Calculated properties

DFT (r2SCAN) gives the (101) surface of Ca₂Pt₇AlP₃ [I4̄m2] (terminated by a half layer of Ca over Pt and, on the other side, terminated by a half layer of Ca over Pt, Al, Pt, Ca and P) an average surface energy of 1.36 J/m^2 and a mean direction-averaged surface stress (tensile positive) of 1.3 N/m.
DFT (r2SCAN) predicts that the (101̄) surface of Sc₅TiN₆ [C2/m] (terminated by Sc₅TiN₆ over Sc₅TiN₆) has an outward displacement of the outermost N atoms relative to the slab centre of -0.03 Å, an outward displacement of the outermost Sc atoms relative to the slab centre of -0.05 Å and an outward displacement of the outermost Ti atoms relative to the slab centre of -0.20 Å.
r2SCAN+rVV10 predicts that manganese ditelluride [P3̄m1] has a μ_Mn of 3.67 Bohr magnetons and a μ_Te of -0.21 Bohr magnetons. Experimentally, MnTe2 (Pa-3) has an ordered moment of 4.28 μB (for Mn, 4 K, neutron diffraction).
r2SCAN+rVV10 gives Y₈C₃O [R3̄m] a cell volume per atom of 22.0 Å3/atom.